First-principles data

Ni$_{3}$S$_{8}$ (space group R$\bar{3}$, no. 148) was studied in r²SCAN, where its ρλ along the worst axis equals 28.1 ×10⁻¹⁶ Ω m² and its transport spin polarization P$_{t}$ equals 52 %. Within HSE06, Mg2FeI6 (space group C2/m) is found to have a magnitude of the largest Fe magnetic moment within atomic spheres of 3.66 Bohr magnetons. Within r2SCAN+rVV10, C12H14O10 (space group P-1) is found to have a mean atoms-in-molecules (AIM) charge on C of 0.65 e, a mean atoms-in-molecules (AIM) charge on H of 0.32 e and a mean atoms-in-molecules (AIM) charge on O of -1.23 e. Within r²SCAN, Ca$_{2}$TiPt$_{4}$Ga$_{3}$ (space group P$\bar{4}$m2, no. 115) is found to have a DOS at the Fermi level (SOC included) of 0.52 per eV per atom. Ni$_{15}$Al$_{4}$Si (space group P4/mmm, no. 123) was studied in r²SCAN, where its magnetization equals 0.21 T and its P(E$_{F}$) equals -64 %. Ti$_{6}$CoGa$_{2}$ (space group P$\bar{6}$2m, no. 189) was studied in r²SCAN (remark: With all its spins parallel, the crystal lies 16 meV per spin above this order in r2SCAN, which is far less than in the model. So its spins don't follow the model, and none of these values can be relied on), where its asymptotic Curie temperature equals 2.0 K. Within r²SCAN, the 99Ru Mössbauer spectrum of Nb$_{3}$Ru$_{4}$Zn (space group P4/mmm, no. 123) is found to have a ruthenium isomer shift referenced to metallic ruthenium of -0.12 mm/s, a Ru quadrupole coupling constant of 0.13 mm/s, a V$_{zz}$(Ru) of 1.72 ×10²¹ V/m² and an EFG asymmetry parameter η at the Ru site of 0.76. Cs2CaCd2Se4 (space group C2/m) was studied in r2SCAN+rVV10, where its nearest-neighbour Cd–Se distance equals 2.58 Å, its nearest-neighbour Ca–Se distance equals 2.97 Å and its nearest-neighbour Cs–Se distance equals 3.66 Å. Within r²SCAN, Sc4FeAu3 (space group P4/mmm) is found to have a mean atomic volume of 19 A^3/atom. Within r2SCAN+rVV10, C18H22CuN4O6 (space group P-1) is found to have a n(N 2p) per atom summed over filled states of 3.7, an occupied N 2p band centre relative to the VBM of -5.85 eV, a n(H 1s) per atom summed over filled states of 0.6, an occupied H 1s band centre relative to the VBM of -5.95 eV, a n(Cu 3d) per atom summed over filled states of 9.3 and an occupied Cu 3d band centre relative to the VBM of -2.27 eV. ZnGa$_{4}$ (space group P4/mmm, no. 123) was studied in r²SCAN, where its mean atomic volume equals 19 A^3/atom. Hf$_{2}$VGe$_{2}$ (space group P4/mbm, no. 127) was studied in r²SCAN, where its calculated band gap equals 0.0 eV. Within r²SCAN, La2Y2Pt3 (space group I213) is found to have a formation energy of -1.1 eV atom⁻¹. KTlGeSeS$_{2}$ (space group P$\bar{1}$, no. 2) was studied in r2SCAN+rVV10, where its n(K 3p) per atom summed over filled states equals 6.0, its occupied K 3p band centre relative to the VBM equals -13.31 eV, its n(Tl 6s) per atom summed over filled states equals 1.9, its occupied Tl 6s band centre relative to the VBM equals -4.02 eV, its n(Tl 6p) per atom summed over filled states equals 1.0 and its n(Ge 4s) per atom summed over filled states equals 1.2. Ti$_{3}$Se$_{2}$S$_{4}$ (space group P3m1, no. 156) was studied in r2SCAN+rVV10, where its shear modulus μ equals 27.7 GPa, its Young's modulus E equals 67.5 GPa, its transverse contraction ratio equals 0.22, its density ρ equals 3.92 g cm⁻³, its incompressibility K equals 32.8 GPa and its universal anisotropy index (5G_V/G$_{R}$ + K$_{V}$/K$_{R}$ − 6) equals 3.3. Ca$_{3}$Cu$_{2}$Zn$_{2}$Si$_{4}$ (space group Immm, no. 71) was studied in r²SCAN, where its interband ε$_{2}$ at 0.5 eV equals 23, its interband ε$_{2}$ at 0.75 eV equals 18, its interband ε$_{2}$ at 1 eV equals 21, its interband ε$_{2}$ at 1.25 eV equals 12, its interband ε$_{2}$ at 1.5 eV equals 9.7 and its interband ε$_{2}$ at 2 eV equals 15. K$_{7}$CaY$_{2}$B$_{15}$O$_{30}$ (space group R32, no. 155) was studied in r2SCAN with spin–orbit coupling, where its spin-orbit-induced spin splitting in the valence band equals 0.00 meV and its CB spin splitting equals 0.00 meV. Within r2SCAN+rVV10, LiTlBiCl$_{5}$ (space group C2/c, no. 15) is found to have a V$_{zz}$(Bi) of 11.5 ×10²¹ V/m², an EFG asymmetry parameter η at the Bi site of 0.23, a magnitude of C$_{Q}$(Bi) of 117 MHz and a highest Bi NQR frequency of 19.4 MHz. Within r²SCAN, Hf$_{4}$VIr$_{3}$ (space group I4/mmm, no. 139) is found to have a bulk modulus B of 190 GPa. RbLiRuF$_{6}$ (space group P312, no. 149) was studied in r2SCAN shifted to the HSE06 gap, where its refractive index in the long-wavelength limit equals 1.50, its ε$_{∞}$ equals 2.26, its refractive index at a wavelength of 589 nm equals 1.52, its double refraction at long wavelengths equals 0.012, its Δn at 589 nm equals 0.016 and its direct absorption edge (α = 1 μm⁻¹) equals 2.57 eV. HgPdF$_{5}$ (space group C2/c, no. 15) was studied in r²SCAN, where its magnetic moment equals 0.0 μB per atom. SrIn$_{2}$Sn (space group P2$_{1}$/m, no. 11) was studied in r²SCAN, where its interband ε$_{2}$ at 0.5 eV equals 60, its interband ε$_{2}$ at 0.75 eV equals 34, its interband ε$_{2}$ at 1 eV equals 26, its interband ε$_{2}$ at 1.25 eV equals 26, its interband ε$_{2}$ at 1.5 eV equals 26 and its interband ε$_{2}$ at 2 eV equals 26. CsK2SrCl5 (space group Immm) was studied in r2SCAN+rVV10, where its calculated band gap equals 5.1 eV. Within r²SCAN, SrMg2GaSi (space group I4mm) (remark: metallic, and in good metals electrons carry most of the heat) is found to have a K/μ of 1.21, a speed of longitudinal sound waves of 5.65 km/s, a shear-wave speed c$_{s}$ of 3.54 km/s, an average elastic wave velocity v$_{m}$ of 3.90 km/s, a characteristic Debye temperature Θ of 407 K and a minimum lattice thermal conductivity κ$_{min}$ of 0.87 W/m-K. Within HSE06, Rb$_{2}$BeBr$_{4}$ (space group P2$_{1}$/m, no. 11) is found to have a calculated direct band gap of 5.72 eV and a calculated E$_{g}$ (with SOC) of 5.65 eV. Y2NiCu3Ga4 (space group P-4m2) was studied in r²SCAN, where its n(Ga 4s) per atom summed over filled states equals 1.2, its occupied Ga 4s band centre relative to E$_{F}$ equals -6.74 eV, its n(Ga 4p) per atom summed over filled states equals 2.5 and its occupied Ga 4p band centre relative to E$_{F}$ equals -2.87 eV. Nb$_{2}$Ni$_{3}$Ge (space group P6$_{3}$/mmc, no. 194) was studied in r²SCAN, where its formation energy equals -0.4 eV atom⁻¹. Within r²SCAN, Sr$_{3}$Ti$_{2}$O$_{5}$F$_{4}$ (space group I4/mmm, no. 139) is found to have an n-type DOS effective mass of 1.4 m0, an effective density of states in the conduction band at 300 K of 4.1e+19 cm⁻³, an energy separation between the two lowest conduction bands of 0.04 eV, an effective hole mass of 1.5 m0, a density-of-states mass m$_{d}$* for holes of 2.6 m0 and a valence band effective density of states N$_{v}$ at 300 K of 1.1e+20 cm⁻³. Within r²SCAN, Ti$_{3}$Ni$_{2}$Rh$_{2}$ (space group C2/m, no. 12) is found to have an interband ε$_{2}$ at 0.5 eV of 67, an interband ε$_{2}$ at 0.75 eV of 63, an interband ε$_{2}$ at 1 eV of 40, an interband ε$_{2}$ at 1.25 eV of 33, an interband ε$_{2}$ at 1.5 eV of 34 and an interband ε$_{2}$ at 2 eV of 32. Within r²SCAN, low cristobalite (silicon(IV) oxide) is found to have a shear modulus μ of 42.7 GPa, a Young's modulus E of 65.4 GPa, a transverse contraction ratio of -0.23, a density ρ of 2.32 g cm⁻³, an incompressibility K of 14.5 GPa and a universal anisotropy index (5G_V/G$_{R}$ + K$_{V}$/K$_{R}$ − 6) of 1.3. In experiments on it, the shear modulus is 39.1 GPa (low cristobalite), the Young's modulus is 65.17 GPa (α-cristobalite, 298 K, isotropic aggregate average from single-crystal elastic constants), the Poisson's ratio is -0.164 (single crystal, Brillouin scattering), the density is 2.3 g/cm³ (low cristobalite, 296 K) and the bulk modulus is 16.4 GPa (α-cristobalite, 298 K, adiabatic, Voigt-Reuss-Hill average). Mn$_{7}$SnN$_{2}$ (space group P4/mmm, no. 123) was studied in r²SCAN, where its C11 equals 210 GPa, its C12 equals 59.3 GPa, its C13 equals 50.3 GPa, its C33 equals 187 GPa, its C44 equals 58.0 GPa and its C66 equals 65.7 GPa. ZrFe$_{4}$Ni (space group F$\bar{4}$3m, no. 216) was studied in r²SCAN, where its average atomic basin volume of zirconium from Bader analysis equals 13.3 Å^3, its average atomic basin volume of iron from Bader analysis equals 13.0 Å^3 and its average atomic basin volume of nickel from Bader analysis equals 14.5 Å^3.